Simulation summary

compound	symmetry	system	functional	result	experimental value
Al1 Fe1 Mn1	#62	-	DFT-r2SCAN	net spin moment 1.88 μB per atom	-
Al1 Te2 Tl1	#140	-	r2SCAN+rVV10	bulk elastic modulus 29 GPa	-
Al11 Mn4	#2	-	DFT-r2SCAN	average energy of a set of vacancies 0.99 eV	-
Ca1 F6 Sn1	#148	-	r2SCAN+U	elastic shear modulus 13.2 GPa; modulus of elasticity in tension 24.1 GPa	-
Al2 Nb1 Zn1	#123	-	r2SCAN+rVV10	net spin moment 0.00 μB per atom	-
Bi1 Cs1 F6	#148	-	DFT-r2SCAN	elastic shear modulus 7 GPa; modulus of elasticity in tension 17 GPa	-
Al1 Fe2 Rh2	#166	-	DFT-r2SCAN	bulk elastic modulus 190 GPa	-
cubic Na3SbSe4	#217	-	DFT-r2SCAN	bulk elastic modulus 22 GPa	-
MnCoSi2	P21	-	DFT-r2SCAN	enthalpy of formation -0.36 eV atom⁻¹	-
BaSr4Au2O8	I4/mmm	-	DFT-r2SCAN	volume per atom 15.6 Å^3/atom	-
Cd1 O3 Sn1	#62	-	DFT-HSE06	net spin moment 0.00 μB per atom	-
K1 Pt1 Sb2	#63	-	r2SCAN+rVV10	theoretical density 7.30 g/cm3; energy relative to the most stable decomposition products 64 meV per atom; cohesive energy (E_coh) 3.64 eV atom⁻¹; D(E_F) 0.35 per eV per atom	-
trigonal Cr5S6	-	-	DFT-r2SCAN	elastic shear modulus 27 GPa; modulus of elasticity in tension 74 GPa	-
Ca3Cu2Zn3	Cmcm	-	DFT-r2SCAN	elastic shear modulus 15 GPa; modulus of elasticity in tension 41 GPa	-
Au2 Ba1 Pd3	#65	(110) face	DFT-r2SCAN	vacuum work function 3.11 eV	-
Li2 O7 Si3	#57	-	DFT-HSE06	theoretical min. direct gap 7.25 eV	-
La1 Te3	#63	-	vdW-DF-cx	enthalpy of formation -1.11 eV atom⁻¹	-
K2NiF4-type Ca2GeO4	I4/mmm	-	DFT-HSE06	net spin moment 0.00 μB per atom	-
rock-salt SrTe	#225	-	evGW0 from r2SCAN	minimum vertical QP gap in eigenvalue-only self-consistent GW with fixed W (evGW0) 4.34 eV	smallest direct gap 3.6 eV (optical spectroscopy)
Au1 I3 Rb4	#65	-	r2SCANh	net spin moment 0.00 μB per atom	-
K2 Mo6 O24 Sr1 Th2	#2	Bi substitutional on Th (BiTh)	the study of a defect (r2SCAN, against HSE06's band edges, with one trapped carrier's self-interaction removed)	defect formation energy (DFE) with E_F at the center of the band gap, under defect-favoring growth conditions 0.75 eV	-
S4 Si1 Zn2	#121	-	G₀W₀@r2SCAN	theoretical smallest vertical QP gap minus fundamental QP gap (G₀W₀ without e–h interaction) 0.25 eV	-
Ho3 Ni6 Si2	#229	-	DFT-r2SCAN	volume per atom 14.8 Å^3/atom	-
Au3 P7 Sn1	#11	-	DFT-HSE06	theoretical min. direct gap 0.75 eV; theoretical E_g (with SOC) 0.46 eV	-